Calculated properties

1. C5H15Cl2NPW (space group P-1, no. 2): r²SCAN+rVV10 average volume per atom 11 A^3/atom
2. K3MnO3 (space group P21/c): r²SCAN+U average volume per atom 18 A^3/atom; vs experiment: volume = 18.13 Å³/atom (diffraction)
3. Cs3Au3Tl (space group C2/m, no. 12): r2SCAN average volume per atom 38 A^3/atom
4. Ti6Mn5Fe (space group Immm, no. 71): r2SCAN average volume per atom 14 A^3/atom
5. CaIrO3-type NaZnF3: r2SCAN average volume per atom 11 A^3/atom; vs experiment: NaZnF3 (Pnma): volume = 11.72 Å³/atom (293 K, diffraction)
6. Ti3IrO (space group Cmcm, no. 63): r2SCAN average volume per atom 13 A^3/atom
7. Rb6OsF12 (space group R-3, no. 148): r2SCAN average volume per atom 24 A^3/atom
8. K2Ag4S3 (space group C2/m, no. 12): r2SCAN average volume per atom 23 A^3/atom; vs experiment: volume = 22.82 Å³/atom (diffraction)